Calculated properties

Within WC+SOC, cubic InN4Sc3 (Pm-3m, cubic) (at 3 GPa) is found to have a computed lowest direct band-gap energy E_dir of 0.657 eV. tetragonal CaN2SrZn (I4mm, tetragonal) was studied in DFT (PBEsol), where its computed lowest direct band-gap energy E_dir equals 0.838 eV. Within DFT-LDA, monoclinic Cd2Hg2Mg2S5Te (C2, monoclinic) is found to have a computed lowest direct band-gap energy E_dir of 0.571 eV. Within RS-DDH, cubic sodium hexafluoroniobate(V) (NaNbF6) (Fm-3m, cubic) (on the lattice of InNbF6) is found to have a computed lowest direct band-gap energy E_dir of 12.02 eV. Within DD-RSH-CAM, monoclinic C3Cd2N6Zn (C2/m, monoclinic) (+2% biaxial strain in the (010) plane) is found to have a computed lowest direct band-gap energy E_dir of 4.585 eV. Within HSE06 hybrid DFT, orthorhombic K2PtS2 (Immm, orthorhombic) (+1% biaxial strain in the (010) plane) is found to have a computed lowest direct band-gap energy E_dir of 3.053 eV. Within HSE06 hybrid DFT, c-boron monoarsenide (+1% uniaxial strain along [001]) is found to have a computed lowest direct band-gap energy E_dir of 4.051 eV. As measured, unstrained BAs (F-43m) has a smallest direct gap of 4.12 eV (298 K, ellipsometry). tetragonal AgCuSnTe4Zn (I-4, tetragonal) was studied in HISS, where its computed lowest direct band-gap energy E_dir equals 0.694 eV. Within DFT-LDA, FeSi-type RuSi (P213) (+3% uniaxial strain along [001], other dimensions held) (remark: doubtful: the gap is so narrow that the bands may be crossed or inverted) is found to have a computed lowest direct band-gap energy E_dir of 0.303 eV. Experiment gives unstrained RuSi (P213) a band gap of 0.26 eV (electrical transport). Within HSE06 hybrid DFT, rhombohedral magnesium selenide (MgSe) (R3m, rhombohedral) is found to have a computed lowest direct band-gap energy E_dir of 3.630 eV. Measurements on MgSe (zincblende, F-43m) find a band gap of 4.0 eV. Within HSE06 hybrid DFT, monoclinic B3GaP3Sb (Cm, monoclinic) is found to have a computed lowest direct band-gap energy E_dir of 1.141 eV. Within DD-r²SCANH, monoclinic Al2Ga2P3Sb (C2, monoclinic) is found to have a computed lowest direct band-gap energy E_dir of 1.913 eV. Within HSE06 hybrid DFT, CsY2TlSe4 (P-6m2) is found to have a computed lowest direct band-gap energy E_dir of 3.062 eV. Within HSE06 hybrid DFT, rhombohedral Al2N7Sc3Y2 (R-3m, rhombohedral) is found to have a computed lowest direct band-gap energy E_dir of 2.137 eV. trigonal Hf3SSe7Ti (P3m1, trigonal) was studied in SCAN, where its computed lowest direct band-gap energy E_dir equals 0.435 eV. Within revPBE0, Ca3MgO4 (Pmmm) is found to have a computed lowest direct band-gap energy E_dir of 6.492 eV. antiperovskite Ca3OSn (+0.75% biaxial strain in the (111) plane) was studied in HSE06 hybrid DFT, where its computed lowest direct band-gap energy E_dir equals 0.407 eV, its strain-induced change in total energy equals 1.153 meV atom⁻¹ and its average in-plane normal stress (+ tensile, − compressive) equals 1.076 GPa. tetragonal B2CSe (I-42d, tetragonal) was studied in GLLB-SC, where its computed lowest direct band-gap energy E_dir equals 1.459 eV. Within mTASK, monoclinic Mg3Nb2O8 (C2/m, monoclinic) is found to have a computed lowest direct band-gap energy E_dir of 5.671 eV. Within QSGW, Mg2GaBiO6 (R3) (-1.5% biaxial strain in the (10-10) plane) is found to have a computed lowest direct band-gap energy E_dir of 4.140 eV. Within PBEsol+D3(BJ), orthorhombic MgSe2Zn (Pmma, orthorhombic) is found to have a computed lowest direct band-gap energy E_dir of 1.492 eV. trigonal AsBiO6Sr (P312, trigonal) was studied in HSE06 hybrid DFT, where its computed lowest direct band-gap energy E_dir equals 3.497 eV. cubic magnesium dioxide (MgO2) (Pa-3, cubic) (-3% biaxial strain in the (001) plane) was studied in r2SCAN meta-GGA, where its computed lowest direct band-gap energy E_dir equals 4.884 eV. Experiment gives MgO2 (Pa-3) an optical gap of 4.41 eV (nanostructure, UV-Vis absorption). tetragonal BeGe2MgSb4 (I-4, tetragonal) was studied in SCAN0, where its computed lowest direct band-gap energy E_dir equals 1.382 eV.